compound; symmetry; case; experiment; method; remark; ω_max(Γ) [cm-1]
cubic CdS; F-43m; -0.5% biaxial strain in the (110) plane; CdS (F-43m): highest zone-centre phonon = 246 cm⁻¹ (film, 4.1 nm, 100 K, in situ resonant Raman); DFT (r2SCAN); without LO-TO splitting; 232
FePdCu2; P4mm; -; -; PET-OMat-S (machine-learned potential); without LO-TO splitting; 251
ordered In0.75Al0.25Sb; I-42m; -; -; PET-OMAD-S (machine-learned potential); without LO-TO splitting; 294
Ba1 Ca2 I6; R-3m; on the lattice of BaPb2I6; -; r²SCAN+rVV10; without LO-TO splitting; 198